Calculated properties

Formula	Space group	Case	expt.	Theory	Remark	Result
Si2N2O	Cmc21	-	formation enthalpy -888 kJ/mol (powder, 298.15 K, Knudsen-cell mass spectrometry)	PBEsol	doubtful: it includes the strain energy of another functional's geometry	formation energy -1.79 eV per atom
InGaS3	R-3	-	InGaS3 (P61): band gap 2.73 eV (imaging spectroscopic ellipsometry)	PBE	-	calculated smallest direct gap 0.448 eV
tantala (Ta2O5)	Cmmm	-2% isotropic strain within the (100) plane	-	RPBE	-	energy relative to the unstrained cell 17.70 meV/atom; mean in-plane stress, positive in tension -9.951 GPa
NaLiS2	P-6m2	-	-	MACE-MPA-0 (machine-learned potential)	-	highest zone-centre vibration of the computed cell 459.8 cm⁻¹; energy relative to the P3m1 order with 50% unlike pairs -0.153 meV/atom
MgZnSe2	Fd-3m	-	-	PET-OMat-S (machine-learned potential)	-	formation energy -0.80 eV per atom
SiC	P3m1	+1% uniaxial strain along [0001]	unstrained SiC (3C, F-43m): smallest direct gap 6.0 eV (298 K)	GW (G0W0 from PBE)	-	calculated smallest direct gap 3.801 eV
CdMgSSe	P3m1	-	-	MACE-MPA-0 (machine-learned potential)	-	formation energy -0.97 eV per atom
WSTe	R3m	-	-	optB88-vdW	-	formation energy -0.47 eV per atom